DFT results

PET-MAD-S 1.6 (machine-learned potential) run on In₃PdRh₂Y₃ in #189, (101̄0) face, 19.4 Å film finished: surface energy = 1.34 J/m2
r²SCANh run on tetragonal GeS2 in I-42d finished: volume = 23.9 Å³/atom; vs observed: volume 22.88 Å³/atom (diffraction)
DFT (r2SCAN) run on PdBaSbO₆ in #149 finished: elastic constant C33 = 109.6 GPa, elastic constant C44 = 33.09 GPa, Poisson's ratio (Hill average) = 0.332, longitudinal speed of sound in a polycrystal = 5.092 km/s, transverse speed of sound in a polycrystal = 2.554 km/s, elastic Debye temperature = 342.0 K
DFT (PBEsol) run on PtCoGe₄ in #166 finished: lowest optical phonon at the zone centre (negative if imaginary) = 62.24 cm⁻¹
r²SCAN+SOC run on Sc4AgCu2Zn in R-3m, neutral Ag vacancy, 32-atom cell finished: density of states within about 0.4 eV of the Fermi level = 0.781 states/eV per atom
hybrid DFT (HSE06) run on KH2CoPO5 in Pmn21, neutral P-on-Co antisite, 40-atom cell finished: calculated gap between filled and empty levels = 1.006 eV, net spin moment of the cell = 8 μB, largest spin moment on one atom = 2.685 μB
r²SCAN+rVV10 run on AlTaTiC in #187, Mn(Ti) defect, 1 in 8 finished: substitution energy = 1.80 eV
PET-OMAD-S (machine-learned potential) run on Ti3Sn in Pm-3n, neutral Ti-on-Sn antisite, 32-atom cell, Sn-rich finished: defect formation energy = 1.89 eV
DFT (r2SCAN) run on Ti4GeC2P in P-6m2 finished: lattice constant a = 3.140 Å, lattice constant c = 12.15 Å
hybrid DFT (HSE06) run on GaRh₂CaSi in #129 finished: density of states within about 0.2 eV of the Fermi level = 0.262 states/eV per atom
DFT (r2SCAN) run on VSi₂O₆ in #15 finished: largest spin moment on one atom = 0.841 μB
DFT-LDA run on Pd3S2 in R32, (10-11) surface, 8.7 Å film finished: calculated band gap = 0.00 eV
DFT-LDA run on Mo2STe3 in P-6m2, neutral Mo-on-Te antisite (site 1 of 3), 48-atom cell (remark: doubtful: the moment doesn't fit the electron count, so bands are partly filled on this k-mesh) finished: net spin moment of the cell = 1.376 μB, largest spin moment on one atom = 0.940 μB
hybrid DFT (HSE06) run on GaCuAu₂Sc₄ in #166, (112̄0) face, 9.4 Å film finished: calculated band gap = 0.00 eV
BEEF-vdW run on WAl12 in Im-3, Ti substituting for W, 1 in 4 finished: density of states within about 0.4 eV of the Fermi level = 0.414 states/eV per atom
r²SCAN+D4 run on Zn₃Se₂Te in #9, (0 1 0) face, 6.1 Å film finished: electron affinity = 3.50 eV